CaAu11Al (space group C2/m) by r2SCAN meta-GGA → volume per atom 18.8 Å³/atom
Pt3TeO8 (space group P63mc) by r2SCAN meta-GGA → volume per atom 12.8 Å³/atom
cubic Ba<sub>2</sub>ScVO<sub>6</sub> (space group #225) by r2SCAN meta-GGA → volume per atom 13.0 Å³/atom
Ba2CaSb2 (space group Ibam) by r²SCAN+rVV10 → volume per atom 41.6 Å³/atom
trigonal Cs<sub>3</sub>CaCd<sub>2</sub>F<sub>9</sub> (space group #164) by r2SCAN meta-GGA → volume per atom 18.1 Å³/atom
orthorhombic C<sub>2</sub>H<sub>8</sub>N<sub>2</sub>O<sub>3</sub> (space group #33) by r²SCAN+rVV10 → volume per atom 8.5 Å³/atom [experimental value: volume 9.27 Å³/atom (173 K, diffraction)]
tetragonal Zr<sub>2</sub>MoIn (space group #123) by r2SCAN meta-GGA → volume per atom 20.4 Å³/atom
NaMgRhF6 (space group P-31c) by r2SCAN meta-GGA → volume per atom 12.7 Å³/atom
BaSe3 (space group P21212) by r²SCAN+rVV10 → volume per atom 30.1 Å³/atom [experimental value: BaSe3 (P-421m): volume 28.15 Å³/atom (diffraction)]
tetragonal FeAuZn<sub>6</sub> (space group #123) by r2SCAN meta-GGA → volume per atom 14.0 Å³/atom
tetragonal Ti<sub>2</sub>AgIn<sub>3</sub> (space group #123) by r2SCAN meta-GGA → volume per atom 19.3 Å³/atom
triclinic C<sub>12</sub>H<sub>16</sub>O<sub>6</sub> (space group #2) by r²SCAN+rVV10 → volume per atom 8.7 Å³/atom
Ca4Mn3AlO10 (space group Pm) by r²SCAN+U → volume per atom 12.0 Å³/atom
hexagonal Rh<sub>2</sub>ZrSb (space group #194) by r2SCAN meta-GGA → volume per atom 17.9 Å³/atom
PbEuBr4 (space group R-3m) by r²SCAN+rVV10 → volume per atom 35.2 Å³/atom
rhombohedral SrSn<sub>3</sub> (space group #166) by r2SCAN meta-GGA → volume per atom 29.7 Å³/atom
monoclinic Na<sub>4</sub>RuN<sub>3</sub> (space group #9) by r2SCAN meta-GGA → volume per atom 15.9 Å³/atom
monoclinic Ca<sub>2</sub>NiPoO<sub>6</sub> (space group #14) by r²SCAN+U → volume per atom 12.3 Å³/atom
Tl3PO3S (space group P63) by r²SCAN+rVV10 → volume per atom 21.7 Å³/atom
monoclinic C<sub>10</sub>H<sub>12</sub>S<sub>3</sub> (space group #12) by r²SCAN+rVV10 → volume per atom 10.1 Å³/atom
Eu2AlTiO6 (europium aluminum titanium oxide) (space group P21/c) by r2SCAN meta-GGA → volume per atom 11.1 Å³/atom
rhombohedral Fe<sub>6</sub>Co (space group #148) by r2SCAN meta-GGA → volume per atom 11.6 Å³/atom
orthorhombic La<sub>2</sub>O<sub>2</sub>(CO<sub>3</sub>) (lanthanum oxycarbonate) (space group #40) by r2SCAN meta-GGA → volume per atom 14.4 Å³/atom
hexagonal Mg<sub>3</sub>FeAl<sub>9</sub>Si<sub>5</sub> (space group #189) by r2SCAN meta-GGA → volume per atom 16.4 Å³/atom [experimental value: volume 16.80 Å³/atom (diffraction)]